compound  space group  system  measured  theory  remark  calculated E_gap [eV]
Al6SSe3Te2  P3m1, #156  (0001) biaxial strain, ε = +1%  -  GLLB-SC  -  2.09
AuIn2  Pnma, #62  (001) biaxial strain, ε = -1%  unstrained AuIn2 (Fm-3m): band gap 0 eV (a metal, no gap)  DFT-r2SCAN  -  0.00
Ca3SSe2  Pm, #6  -  -  DFT-r2SCAN  -  2.97
Al5Co2Ir2Ni  C2/m, #12  -  -  DFT-r2SCAN  -  0.00
Ba5Hf4O13  I4/mmm, #139  uniaxial strain ∥ [001]: +2%, transverse dimensions constant  -  DFT-HSE06  -  5.12
stibivanite (O5Sb2V)  C2/c, #15  ferromagnetic  -  GW (G0W0@r²SCAN)  -  2.28
BiLiMn  P4/nmm, #129  using the LiMnSb cell parameters  -  DFT-HSE06  -  0.00
1T-SSeTi  -  -  -  DFT-HSE06  doubtful  0.26
Mn12Si5  R32  -  -  LAK  -  0.00
C14H10N4O4  P-1  -  -  HSE06+D3  -  4.28
C4H12Br4FeP  F-43m, #216  -  -  HSE06+D3  -  3.22
Li2MoO4  Fd-3m  -  -  GW (G0W0@HSE06)  -  6.78
CeInRh  P-62m, #189  (0001) biaxial strain, ε = +1.5%  -  rSCAN  -  0.00
Cd2CoMn  P4/mmm, #123  -  -  PBEsol+DMFT  -  0.00
GeSnSeTe  P63mc  -  -  DFT-HSE06  -  0.94
Ru7Rh2Ni  P3m1  -4.5% biaxial strain in the (0001) plane, other dimensions held  -  HISS  -  0.00
Mg3NiO4  Cmmm, #65  -  -  DFT (LDA)  -  0.67
Na2Se  Pn-3m, #224  using the Ag2Se cell parameters  -  DFT-HSE06  -  2.50
CuInSSe  P-4, #81  -  CuInSSe (alloy, I-42d): band gap 1.2 eV  M06  -  1.43
CrGa2MgRh4  P4/mmm, #123  -  -  HISS  -  0.00
C2Ge3  I-4m2, #119  at p = 4 GPa  -  DFT-r2SCAN  -  0.00
ordered Hf2Te0.5S0.5  Pmma, #51  -  -  DFT-HSE06  -  0.00
AuGaS2  I-42d  -  -  PBEsol+D3(BJ)  -  0.00
SrRh4P3  P4/mmm  +1.2% shear strain between [110] and [001]  -  DFT-r2SCAN  -  0.00